Simulation summary

Within GW (G₀W₀@PBE), alpha-GaF3 is found to have a computed energy gap of 8.99 eV. As measured, it has a band gap of 9.6 eV (rhombohedral). Within GGA-PBE, AlBAs2 [P-4m2] (2 GPa) is found to have a computed energy gap of 0.66 eV. Within GGA-PBEsol, La3YN [Pm-3m] is found to have a computed energy gap of 0.00 eV. Within DFT-LDA, NbW2 [P-3m1] is found to have a computed energy gap of 0.00 eV. Within DFT-LDA, Mg3BPb [Pm-3m] is found to have a computed energy gap of 0.00 eV. B2NP [P3m1] (3 GPa) was studied in GGA-PBE, where its computed energy gap equals 0.52 eV. Within GW (G₀W₀@PBE), B3 BeTe (1 GPa) is found to have a computed energy gap of 2.78 eV. Measurements on BeTe (zincblende, F-43m) at ambient pressure find a band gap of 2.7 eV. wurtzite BN (shear strain of +4.5% between the [1-100] and [0001] directions) was studied in GLLB-SC, where its computed energy gap equals 7.58 eV. Experiment gives unstrained BN (hexagonal, P63/mmc) a band gap of 6.4 eV (approximate). Within GW (G₀W₀@PBEsol), ordered AlAs0.5Sb0.5 [P-4m2] is found to have a computed energy gap of 1.25 eV. Within r²SCAN, CsLaS2 [R-3m] is found to have a computed energy gap of 2.79 eV. HfSiC2 [P3m1] (uniaxial strain ε = +3% along [1-100]) was studied in HSE06@PBE (remark: doubtful: the step to a band edge, which was taken from another method's bands, may not hold here), where its computed energy gap equals 2.22 eV. BaAlSiH [P3m1] (uniaxial strain ∥ [0001]: -2.4%, transverse dimensions constant) was studied in GGA-PBEsol, where its computed energy gap equals 0.56 eV. LiAlSi [F-43m] (at 5 GPa) was studied in rSCAN, where its computed energy gap equals 0.20 eV. Within GGA-PBE, rock-salt LiCl [Fm-3m] (+1.2% equibiaxial strain in (001)) is found to have a computed energy gap of 6.17 eV. Measurements on unstrained LiCl (Fm-3m) find a band gap of 9.5 eV (approximate, exciton absorption not clearly separated, optical absorption). SiSn [P3m1] was studied in r²SCAN, where its computed energy gap equals 0.68 eV. BPS4 [I-4] was studied in HSE06@PBE, where its computed energy gap equals 3.27 eV. In experiments on BPS4 (alloy, Ibam), the band gap is 3.3 eV (UV-vis-NIR spectroscopy).